Benchmark for C8H10CuN8O6 (P-1)

Volume
- calculated, r²SCAN+rVV10: 9.68 Å³/atom
- measured: 10.11 Å³/atom (193 K, diffraction)